Calculations on LiSnSe2 in Cm with r2SCAN+rVV10 yield a bulk modulus B0 of 24 GPa.
With r2SCAN+U, we obtain for Li2VSiO5 in P4/nmm a bulk modulus B0 of 114 GPa. As measured, it has a bulk modulus of 99 GPa (single crystal, 295 K, high-pressure single-crystal XRD to 8.5 GPa).
With r2SCAN, we obtain for tetragonal CuGa₃P₂Se₂ in #115 a bulk modulus B0 of 78 GPa.
Calculations on hexagonal intermetallic DyNiZn in #189 with r2SCAN yield a bulk modulus B0 of 97 GPa.
With r2SCAN+rVV10, we obtain for cubic Na₃AsS₄ in #217 a bulk modulus B0 of 28 GPa.
Calculations on orthorhombic sodium silver oxide NaAg₃O₂ in #72 with r2SCAN yield a bulk modulus B0 of 69 GPa.
With r2SCAN, we obtain for orthorhombic intermetallic PrPdSn in #62 a bulk modulus B0 of 88 GPa.
With r2SCAN, we obtain for delafossite CuAlO₂ in #166 a bulk modulus B0 of 188 GPa. As measured, it has a bulk modulus of 200 GPa (high-pressure X-ray diffraction).
With r2SCAN+rVV10, we obtain for monoclinic Pb₂Ti₄O₉F₂ in #12 a bulk modulus B0 of 135 GPa.
Calculations on Ba10Cu5O17 in Immm with r2SCAN yield a bulk modulus B0 of 92 GPa.
Calculations on monoclinic SrAlSiN₃ in #9 with r2SCAN yield a bulk modulus B0 of 172 GPa.
With r2SCAN, we obtain for orthorhombic manganese iron boride MnFeB₃ in #63 a bulk modulus B0 of 223 GPa.
With r2SCAN+rVV10, we obtain for GaAsSe in Pnma a bulk modulus B0 of 24 GPa.
Calculations on monoclinic CoFe₃(PO₄)₄ in #6 with r2SCAN+U yield a bulk modulus B0 of 61 GPa.
With r2SCAN, we obtain for Ti7TaC8 in Fm-3m a bulk modulus B0 of 273 GPa.
Calculations on cubic intermetallic TiCoRuGa in #216 with r2SCAN yield a bulk modulus B0 of 222 GPa.
With r2SCAN, we obtain for NiAs-type TiSb in P63/mmc (no spin) a bulk modulus B0 of 97 GPa.
With r2SCAN, we obtain for orthorhombic intermetallic SrLaIn in #62 a bulk modulus B0 of 29 GPa.
Calculations on trigonal zirconium chromium arsenide ZrCrAs₂ in #164 with r2SCAN yield a bulk modulus B0 of 106 GPa.
Calculations on layered LiCoO2 in R-3m (no spin) with r2SCAN yield a bulk modulus B0 of 165 GPa. When LiCoO2 (R-3m) is measured, the bulk modulus is 149 GPa (powder, high-pressure X-ray diffraction).
Calculations on Li7TaO6 in R3 with r2SCAN yield a bulk modulus B0 of 103 GPa.
With r2SCAN, we obtain for CrFe3As4 in Pm a bulk modulus B0 of 74 GPa.
With r2SCAN, we obtain for TaCoSi in Pnma a bulk modulus B0 of 253 GPa.
With r2SCAN, we obtain for monoclinic YSb₃Te₆ in #11 a bulk modulus B0 of 22 GPa.
With r2SCAN, we obtain for Fe3Ir4 in I4/mmm a bulk modulus B0 of 255 GPa.
Calculations on rhombohedral barium yttrium sulfide Ba₅Y₃S₈ in #166 with r2SCAN yield a bulk modulus B0 of 61 GPa.
With r2SCAN, we obtain for double perovskite LiLa₂ReO₆ a bulk modulus B0 of 106 GPa.
With r2SCAN, we obtain for tetragonal CaNi₂GeAs in #107 a bulk modulus B0 of 98 GPa.
With r2SCAN, we obtain for orthorhombic iron aluminum boride Fe₃Al₂B₂ in #65 a bulk modulus B0 of 173 GPa.
Calculations on triclinic Fe₇Sb₁₀O₁₈Br₈ in #2 with r2SCAN+U+rVV10 yield a bulk modulus B0 of 32 GPa.
Calculations on hexagonal intermetallic MnCu₄In in #186 with r2SCAN yield a bulk modulus B0 of 127 GPa.
With r2SCAN, we obtain for ZnIrF6 in R-3 a bulk modulus B0 of 39 GPa.